wurtzite ZnS, -3% uniaxial strain along [0001], other dimensions held
functional: PBEsol
CBM effective mass: 0.18 mₑ
observed: unstrained ZnS (P63mc): electron mass 0.28 m_e (experimental value quoted from Madelung's 1992 compilation)

CaCd2As2 (P-3m1)
functional: r2SCAN
CBM effective mass: 0.08 mₑ

ZnGeN2 (R-3m)
functional: GLLB-SC
CBM effective mass: 0.34 mₑ

MgZnO2 (P-6m2)
functional: r2SCAN+D3(BJ)
CBM effective mass: 0.27 mₑ

BN (F-43m), -1.2% uniaxial strain along [110]
functional: non-SCC DFTB (tight binding)
CBM effective mass: 0.51 mₑ

2H-SnS2 (P-3m1)
functional: r2SCAN+D3(BJ)
CBM effective mass: 0.43 mₑ

B1 NaBr
functional: PBEsol
CBM effective mass: 0.31 mₑ

ZnSe (F-43m), on the lattice of ZnS
functional: r2SCAN
CBM effective mass: 0.15 mₑ
observed: unstrained ZnSe (cubic, F-43m): electron mass 0.16 m_e

ScInN2 (P4/nmm), 2 + 2 superlattice
functional: PBEsol
CBM effective mass: 0.30 mₑ

GaAl2P2N (I-4m2)
functional: rSCAN
CBM effective mass: 0.16 mₑ

calcite CaCO3, at 5 GPa
functional: r2SCAN
remark: doubtful
CBM effective mass: 2.02 mₑ

cubic BAs (F-43m), +1.2% biaxial strain in the (111) plane
functional: r2SCAN
CBM effective mass: 0.29 mₑ

YScGaN3 (P3m1)
functional: PBE
CBM effective mass: 0.36 mₑ

cubic GaP, -2.25% biaxial strain in the (001) plane
functional: PBE
CBM effective mass: 0.32 mₑ
observed: GaP (F-43m): electron mass 0.25 m_e (n-type, cyclotron mass, B along [100], pulsed-field cyclotron resonance)

rutile SnO2, +3% biaxial strain in the (001) plane, other dimensions held
functional: AM05
CBM effective mass: 0.17 mₑ
observed: unstrained SnO2 (P42/mnm): electron mass 0.3 m_e (density-of-states)

MgO (Fm-3m), at 3 GPa
functional: PBE
CBM effective mass: 0.35 mₑ